First-principles data

Fe2Ni5Pd5 in Pmmm, Pmmm order with 33% unlike pairs | DFT (PBEsol) | volume 12.4 Å³/atom
NiZrO3 in R-3, rhombohedral | HSE06 hybrid DFT | energy of formation -2.64 eV/atom
BaBi2S4 in Cmcm, orthorhombic | DFT-LDA (remark: doubtful) | hole mass (harmonic mean over directions) 0.388 m_e
GeSe2 in P41212, tetragonal, +3% shear strain between [100] and [001] | HSE06 hybrid DFT | calculated smallest direct gap 2.440 eV | median energy of the optical transitions 5.493 eV; vs expt.: unstrained GeSe2 (P21/c): band gap = 2.5 eV (crystalline)
La4Au3Ge in Pmm2, orthorhombic | HSE06 hybrid DFT | bulk modulus 65 GPa
Ni2S3 in R-3 | PBEsol+DMFT | largest lasting moment of a d shell in the paramagnet 0.195 μB | largest instantaneous moment of a d shell 1.132 μB | mass enhancement of the quasiparticles 1.253
Sr4O2TeSe in Amm2, orthorhombic | DFT (PBEsol) | onset of strong absorption (10 per μm) 2.780 eV | reflectance at 589 nm 20.28 % | refractive index at 589 nm 2.637 | extinction coefficient at 589 nm 0.071 | refractive index at 193 nm 1.481 | extinction coefficient at 193 nm 1.617
Ca2Ni4AgP3 in P-4m2, tetragonal | PET-OMat-S (machine-learned potential) | shear modulus (Hill average) 31.72 GPa | Young's modulus (Hill average) 86.93 GPa | elastic constant C11 161.4 GPa | elastic constant C12 63.83 GPa | elastic constant C13 98.39 GPa | elastic constant C33 172.8 GPa
C16H4F6P2S2 in P-1, triclinic | DD-RSH-CAM | calculated smallest direct gap 3.257 eV
TaV2 in Cmmm, orthorhombic, +1.6% uniaxial strain along [100] | r2SCAN meta-GGA | lattice constant a 4.472 Å | lattice constant b 13.00 Å | lattice constant c 3.104 Å | density 10.41 g/cm³ | mean distance to the nearest neighbour 2.602 Å | shortest distance from Ta to its first shell of neighbours 2.657 Å
HfZr2CrC4 in P1, triclinic, Cm order | DFT (PBEsol) | density of states within about 0.4 eV of the Fermi level 0.384 states/eV per atom | spin polarisation near the Fermi level 44.17 % | largest spin moment on one atom 1.502 μB | energy relative to the C2/m order 10.28 meV/atom
Sc4Ag2TlAl in R-3m | DFT (PBEsol) | energy of formation -0.37 eV/atom
NaAlSiSe4 in I-4, tetragonal | DFT (PBEsol) | elastic Debye temperature 202.5 K
Ag3Ru4 in R-3m | r2SCAN-L | calculated band gap 0.00 eV
ThPb in Pm-3m | r2SCAN meta-GGA | volume 30.4 Å³/atom; vs expt.: ThPb (I41/amd): volume = 29.15 Å³/atom (diffraction)
Sc4As2Se3 in C2/m, monoclinic | SevenNet-0 (machine-learned potential) | lowest optical phonon at the zone centre (negative if imaginary) 76.41 cm⁻¹